First-principles data

compound & space group & case & theory & volume per atom [A^3/atom] & experiment \\
\hline
lead zirconate & Amm2 & -1% (010) biaxial strain & LDA & 13.9 & unstrained PbZrO3 (Amm2): volume = 14.36 Å³/atom (diffraction) \\